## Cu5AgI6 [Pm, No. 6]
GGA-PBE results
cell parameter a: 7.560 Å
b lattice parameter: 4.343 Å
lattice constant c: 10.72 Å
mass density: 5.601 g/cm3
mean NN distance: 2.650 Å
β (conventional cell): 90.20 deg

## ordered In0.5Ga0.25Al0.25Sb [Pm, No. 6]
GGA-PBEsol results
cell parameter a: 6.325 Å
b lattice parameter: 4.471 Å
lattice constant c: 8.955 Å
mass density: 5.333 g/cm3
mean NN distance: 2.694 Å
β (conventional cell): 90.04 deg

## SnNbBa2O6 [P4/mmm, No. 123], +1.5% biaxial strain in the (001) plane
GGA-PBE results
cell parameter a: 4.265 Å
lattice constant c: 8.403 Å
mass density: 6.327 g/cm3
mean NN distance: 2.249 Å
min. Nb–1NN distance: 1.951 Å
maximum distance from Nb to its first-shell neighbors: 2.132 Å

## Pt2Ni2SiGe3 [Pm]
GGA-PBE results
cell parameter a: 5.531 Å
b lattice parameter: 3.613 Å
lattice constant c: 6.031 Å
mass density: 10.38 g/cm3
mean NN distance: 2.419 Å
β (conventional cell): 90.52 deg

## ordered Cd0.5Zn0.5S0.75Se0.25 [R3m, No. 160], -1.5% uniaxial strain along [0001]
r2SCAN meta-GGA results
cell parameter a: 4.023 Å
lattice constant c: 78.88 Å
mass density: 4.782 g/cm3
mean NN distance: 2.422 Å
min. Cd–1NN distance: 2.504 Å
maximum distance from Cd to its first-shell neighbors: 2.604 Å

## PtNi5Si3 [Amm2], -2.4% biaxial strain in the (001) plane
GGA-PBEsol results
remark: doubtful
cell parameter a: 2.993 Å
b lattice parameter: 10.48 Å
lattice constant c: 6.529 Å
maximum distance from Pt to its first-shell neighbors: 2.420 Å

## Mn2CaF10 [C2, No. 5]
PBE+U results
cell parameter a: 8.993 Å
b lattice parameter: 6.588 Å
lattice constant c: 7.393 Å
β (conventional cell): 115.2 deg

## 2H-SnS2 [P-3m1]
PBE+D3(BJ) results
cell parameter a: 3.669 Å
lattice constant c: 5.806 Å
mass density: 4.484 g/cm3
mean NN distance: 2.583 Å
experiment: a = 3.646, c = 5.893 Å (trigonal layered, single crystal, single-crystal XRD), density = 4.51 g/cm³ (hexagonal)

## Ti3CN2 [Cmmm, No. 65]
r2SCAN meta-GGA results
cell parameter a: 4.264 Å
b lattice parameter: 12.81 Å
lattice constant c: 4.270 Å
mass density: 5.228 g/cm3
mean NN distance: 2.127 Å

## WVO5 [Pnma, No. 62]
PBE+U results
cell parameter a: 12.00 Å
b lattice parameter: 5.532 Å
lattice constant c: 7.071 Å

## InCu2La [Fm-3m, No. 225]
GGA-PBEsol results
cell parameter a: 6.775 Å
mass density: 8.134 g/cm3
mean NN distance: 2.934 Å
min. In–1NN distance: 2.934 Å
maximum distance from In to its first-shell neighbors: 2.934 Å
experiment: a = 6.856 Å (diffraction)

## NbLaBa2O6 [C2/m, No. 12]
GGA-PBEsol results
cell parameter a: 10.43 Å
b lattice parameter: 6.040 Å
lattice constant c: 6.132 Å
mass density: 6.325 g/cm3
mean NN distance: 2.168 Å
β (conventional cell): 125.0 deg

## ZrVSe4 [Pc], -3.6% biaxial strain in the (001) plane
GGA-PBEsol results
cell parameter a: 6.010 Å
b lattice parameter: 6.093 Å
lattice constant c: 6.760 Å
mass density: 6.226 g/cm3
mean NN distance: 2.492 Å
min. Se–1NN distance: 2.376 Å

## ordered TaAs1.5P0.5 [Cm, No. 8], +2% uniaxial strain along [001]
GGA-PBEsol results
cell parameter a: 9.213 Å
b lattice parameter: 3.320 Å
lattice constant c: 7.851 Å
mass density: 9.846 g/cm3
mean NN distance: 2.567 Å
min. As–1NN distance: 2.416 Å

## Al2GaAs2Sb [Imm2, No. 44]
GGA-PBEsol results
cell parameter a: 4.128 Å
b lattice parameter: 12.37 Å
lattice constant c: 5.821 Å
mass density: 4.417 g/cm3
mean NN distance: 2.487 Å

## GeBi4Te7 [P-3m1], at 3 GPa
rev-vdW-DF2 results
cell parameter a: 4.303 Å
lattice constant c: 23.32 Å
mass density: 8.000 g/cm3
mean NN distance: 3.041 Å
min. Ge–1NN distance: 2.963 Å
maximum distance from Ge to its first-shell neighbors: 2.963 Å
experiment: GeBi4Te7 (hexagonal, P-3m1) at ambient pressure: density = 7.61 g/cm³; GeBi4Te7 (trigonal, P-3m1) at ambient pressure: a = 4.351 Å

## GaInS3 [R3c, No. 161], +1.5% biaxial strain in the (0001) plane
r2SCAN meta-GGA results
cell parameter a: 6.482 Å
lattice constant c: 16.98 Å
mass density: 4.527 g/cm3
mean NN distance: 2.428 Å
min. Ga–1NN distance: 2.390 Å
maximum distance from Ga to its first-shell neighbors: 2.668 Å

## Os2Si3 [Pbcn, No. 60], +1.5% biaxial strain in the (001) plane
GGA-PBEsol results
cell parameter a: 11.32 Å
b lattice parameter: 9.105 Å
lattice constant c: 5.525 Å
mass density: 10.85 g/cm3
mean NN distance: 2.381 Å
min. Os–1NN distance: 2.362 Å
experiment: Os2Si3 (Pbcn): a = 11.094, b = 8.927, c = 5.551 Å (diffraction, on the paper's own axes); unstrained Os2Si3 (orthorhombic Ru2Ge3 type, Pbcn): density = 11.15 g/cm³ (X-ray density)

## GaMn9Mg2O16 [R3m, No. 160]
PBE+U results
cell parameter a: 6.093 Å
lattice constant c: 29.89 Å

## ordered Sc0.5In0.5N [R-3m, No. 166]
GGA-PBEsol results
cell parameter a: 3.249 Å
lattice constant c: 15.55 Å
mass density: 6.582 g/cm3
mean NN distance: 2.261 Å
min. Sc–1NN distance: 2.241 Å
maximum distance from Sc to its first-shell neighbors: 2.241 Å

## Mg3Sb2 [P-3m1], -0.75% biaxial strain in the (0001) plane
r2SCAN meta-GGA results
cell parameter a: 4.533 Å
lattice constant c: 7.271 Å
mass density: 4.060 g/cm3
mean NN distance: 2.865 Å
min. Sb–1NN distance: 2.806 Å
maximum distance from Sb to its first-shell neighbors: 3.100 Å
experiment: unstrained Mg3Sb2 (P-3m1): a = 4.57, c = 7.22 Å, density = 4.088 g/cm³ (298 K)

## RuNbB [P-62m, No. 189]
GGA-PBE results
cell parameter a: 6.304 Å
lattice constant c: 3.229 Å
mass density: 9.181 g/cm3
mean NN distance: 2.364 Å
min. Ru–1NN distance: 2.234 Å
maximum distance from Ru to its first-shell neighbors: 2.781 Å

## TiAl3-type Pt3V, -2% uniaxial strain along [110]
GGA-PBEsol results
cell parameter a: 3.805 Å
lattice constant c: 7.910 Å
mass density: 18.45 g/cm3
mean NN distance: 2.663 Å
min. V–1NN distance: 2.663 Å
maximum distance from V to its first-shell neighbors: 2.744 Å
experiment: unstrained Pt3V (TiAl3 type (DO22), I4/mmm): a = 3.86 Å

## Nb3Ta3CN5 [Cm, No. 8], +1.6% biaxial strain in the (001) plane
GGA-PBEsol results
cell parameter a: 12.32 Å
b lattice parameter: 3.022 Å
lattice constant c: 7.475 Å
mass density: 11.64 g/cm3
mean NN distance: 2.183 Å
min. N–1NN distance: 2.165 Å

## ordered W0.5Mo0.5O3 [Cmm2, No. 35], +1% uniaxial strain along [100]
GGA-PBE results
cell parameter a: 10.91 Å
b lattice parameter: 10.82 Å
lattice constant c: 3.917 Å
mass density: 5.396 g/cm3
mean NN distance: 1.786 Å
min. O–1NN distance: 1.742 Å

## CdGeBi2 [P-4m2]
DFT-LDA results
cell parameter a: 4.357 Å
lattice constant c: 5.581 Å
mass density: 9.450 g/cm3
mean NN distance: 2.965 Å

## 3R-CaSi2 [R-3m], -1.2% biaxial strain in the (0001) plane
GGA-PBEsol results
cell parameter a: 3.764 Å
lattice constant c: 15.74 Å
mass density: 2.483 g/cm3
mean NN distance: 2.604 Å
min. Si–1NN distance: 2.384 Å
maximum distance from Si to its first-shell neighbors: 2.384 Å
experiment: unstrained CaSi2 (3-layer polytype, R-3m): a = 3.825, c = 15.882 Å (powder X-ray diffraction); unstrained CaSi2 (C12, R-3m): density = 2.5 g/cm³

## In2SbBi [P21/m], +2.4% biaxial strain in the (001) plane
GGA-PBEsol results
cell parameter a: 4.982 Å
b lattice parameter: 4.947 Å
lattice constant c: 9.422 Å
mass density: 8.014 g/cm3
mean NN distance: 3.031 Å
min. Bi–1NN distance: 3.089 Å

## CrCu3F6 [I4/mmm, No. 139]
PBE+U results
cell parameter a: 5.633 Å
lattice constant c: 8.297 Å

## Zn5AuAgMg5 [Pm, No. 6], -1.5% biaxial strain in the (010) plane
GGA-PBEsol results
cell parameter a: 5.081 Å
b lattice parameter: 3.061 Å
lattice constant c: 13.49 Å
mass density: 5.965 g/cm3
mean NN distance: 2.745 Å
min. Zn–1NN distance: 2.658 Å

## PtIrW2 [Pmm2, No. 25], +3% uniaxial strain along [010]
r2SCAN meta-GGA results
cell parameter a: 2.744 Å
b lattice parameter: 4.605 Å
lattice constant c: 4.857 Å
mass density: 20.42 g/cm3
mean NN distance: 2.744 Å
min. Ir–1NN distance: 2.744 Å

## ordered Hf0.25Zr0.25Ti0.5GeSi [C2, No. 5], +2.4% uniaxial strain along [100]
GGA-PBEsol results
cell parameter a: 9.052 Å
b lattice parameter: 8.541 Å
lattice constant c: 4.973 Å
mass density: 6.636 g/cm3
mean NN distance: 2.665 Å
min. Hf–1NN distance: 2.683 Å